Q: What does MACE-MPA-0 (machine-learned potential) give for orthorhombic Hf$_{3}$TiC$_{4}$ [Cmmm]?
A: The polycrystalline shear modulus in the Voigt-Reuss-Hill approximation is 196.8 GPa, the VRH-averaged elastic modulus E is 473.7 GPa, the ν$_{VRH}$ is 0.204, the longitudinal wave velocity of the polycrystalline aggregate is 6.980 km/s, the polycrystalline shear wave velocity is 4.257 km/s and the Θ$_{D}$ (elastic) is 610.2 K.

Task: estimate the GGA-PBEsol result for monoclinic MgCdVO$_{4}$ [Cm].
Answer: B$_{0}$ 126 GPa

Q: What does PBEsol+SOC give for tetragonal ScCoSi [P4/nmm] (fixed LuCoSi cell)?
A: The electronic density of states near the Fermi level (within about 0.2 eV) is 0.727 states/eV per atom.

Task: estimate the GGA-PBEsol result for hexagonal ZrSiC$_{2}$ [P6$_{3}$mc].
Answer: B$_{0}$ 166 GPa

Task: estimate the HSE result for Mg3SiO [Pm-3m].
Answer: calculated bandgap energy 0.00 eV

Task: estimate the GGA-PBEsol result for tetragonal Hf$_{4}$PbSiAs$_{6}$ [I$\bar{4}$2m].
Answer: lowest ω$_{opt}$(Γ) (< 0 if imaginary) 59.49 cm⁻¹

Q: What does HSE give for cubic Rb$_{2}$LiGaF$_{6}$ [Fm$\bar{3}$m]?
A: The calculated bandgap energy is 8.85 eV.

Task: estimate the PBEsol+SOC result for cubic CrIr$_{3}$ [Pm$\bar{3}$m].
Answer: net spin moment 0.29 μB per atom

Task: estimate the vdW-DF-C09 result for LaMnAs [P4/nmm].
Answer: net spin moment 0.34 μB per atom

Q: What does GGA-PBEsol give for rhombohedral CaMg$_{2}$WO$_{6}$ [R3]?
A: The E$_{f}$ is -2.66 eV per atom.

Q: What does r²SCAN give for Heusler Co$_{2}$MnSb [Fm$\bar{3}$m] (under an applied pressure of 3 GPa)?
A: The electronic density of states near the Fermi level (within about 0.2 eV) is 0.191 states/eV per atom, the mean magnitude of the group velocity on the Fermi surface is 8.346 10⁵ m/s, the spin polarisation near the Fermi level is 99.93 % and the largest atomic spin magnetic moment is 3.649 Bohr magnetons.

Q: What does MS-PBEl give for rhombohedral RbCrS$_{2}$ [R3m] ((10$\bar{1}$0) in-plane biaxial strain of +2%)?
A: The calculated bandgap energy is 1.82 eV.

Task: estimate the GGA-PBEsol result for hexagonal Ta$_{4}$ZrVN$_{6}$ [P$\bar{6}$] (fixed Ta$_{4}$NbVN$_{6}$ cell).
Answer: intrinsic resistivity at 300 K 18.8 micro-ohm cm

Q: What does evGW0@r2SCAN give for cubic Cs$_{2}$RbScF$_{6}$ [Fm$\bar{3}$m]?
A: The calculated bandgap energy is 10.61 eV.

Q: What does HSE give for SnV2O6 [C2/c]?
A: The calculated minimum direct band gap is 1.323 eV and the directionally averaged hole effective mass (harmonic mean) is 0.619 m_e.

Task: estimate the rev-vdW-DF2 result for gamma′-GaSe ((0001) in-plane biaxial strain of -3%).
Answer: calculated minimum direct band gap 1.235 eV
Measurements on unstrained GaSe (ε, P-6m2) find a smallest direct gap of 2.03 eV (single crystal, 300 K, from excitonic lineshape fit to absorption edge, E perpendicular to c, optical absorption).

Task: estimate the MACE-MPA-0 (machine-learned potential) result for orthorhombic Ta$_{4}$CN$_{3}$ [Pmm2].
Answer: cell volume per atom 11.0 Å³/atom

Q: What does HSE give for cubic NaLi$_{3}$TiS$_{4}$ [P$\bar{4}$3m]?
A: The calculated minimum direct band gap is 4.002 eV.

Task: estimate the HSE result for orthorhombic RuSi [Pnma] (fixed NiSi cell).
Answer: calculated bandgap energy 0.00 eV
Measurements on unstrained RuSi (P213) find a band gap of 0.31 eV (activated resistivity).

Q: What does PET-OMat-S (machine-learned potential) give for tetragonal Li$_{2}$RbPS$_{4}$ [I$\bar{4}$2m]?
A: The E$_{f}$ is -0.97 eV per atom.

Task: estimate the vdW-DF-C09 result for 4H-SnS$_{2}$.
Answer: calculated bandgap energy 0.62 eV
In the lab, SnS2 (P63mc) shows a band gap of 2.22 eV (4-layer polytype, optical absorption).

Task: estimate the SevenNet-0 (machine-learned potential) result for tetragonal SrSe$_{2}$ [I4/mmm].
Answer: E$_{f}$ -1.37 eV per atom

Q: What does PET-MAD-S 1.6+D3(BJ) (machine-learned potential) give for hexagonal LaFI$_{2}$ [P6$_{3}$/mmc]?
A: The polycrystalline shear modulus in the Voigt-Reuss-Hill approximation is 12.11 GPa, the VRH-averaged elastic modulus E is 31.23 GPa, the elastic stiffness coefficient c$_{11}$ is 69.90 GPa, the elastic stiffness coefficient c$_{12}$ is 34.60 GPa, the elastic stiffness coefficient c$_{13}$ is 7.39 GPa and the elastic stiffness coefficient c$_{33}$ is 25.20 GPa.

Q: What does r²SCAN give for BeHgZn2Te4 [I-4]?
A: The lowest ω$_{opt}$(Γ) (< 0 if imaginary) is 43.40 cm⁻¹, the directionally averaged lattice thermal conductivity κ$_{L}$ at 300 K is 3.196 W/mK, the basal-plane (⊥ c) lattice thermal conductivity at T = 300 K is 3.466 W/mK, the c-axis phonon thermal conductivity κ$_{ph}$ at T = 300 K is 2.654 W/mK and the Tr(κ$_{L}$)/3 at 300 K with zero isotopic mass variance is 3.256 W/mK.

Task: estimate the r²SCAN result for MgSnTe2 [R-3m] (at 1.5 GPa).
Answer: electronic density of states near the Fermi level (within about 0.2 eV) 0.019 states/eV per atom

Q: What does PBE0+SOC give for β′-MoO$_{3}$ (+4.5% shear, axes [010] and [001])?
A: The calculated minimum direct band gap is 3.610 eV.
Experiment gives MoO3 (orthorhombic alpha-MoO3, Pnma) a smallest direct gap of 3.2 eV (nanostructure, diffuse reflectance spectroscopy).

Q: What does B3LYP give for rhombohedral Pb$_{3}$MgSe$_{2}$Te$_{2}$ [R3m]?
A: The calculated bandgap energy is 1.37 eV.

Task: estimate the GGA-PBEsol result for Sr$_{2}$Sb$_{2}$O$_{7}$ weberite ((001) in-plane biaxial strain of -2.4%).
Answer: elastic strain energy 15.55 meV/atom and avg. in-plane stress (+ = tension) -7.874 GPa

Q: What does PET-OMat-S (machine-learned potential) give for KRhSe2 [R-3m]?
A: The E$_{f}$ is -0.71 eV per atom.

Q: What does OFR2 give for orthorhombic B$_{2}$NP [Pmn2$_{1}$]?
A: The cell volume per atom is 8.7 Å³/atom.

Q: What does vdW-DF2 give for tetragonal LaZrBi [P4/nmm]?
A: The cell volume per atom is 32.0 Å³/atom.

Q: What does rev-vdW-DF2 give for monoclinic ScNbO$_{4}$ [C2/c]?
A: The effective mass of electrons is 1.50 m_e.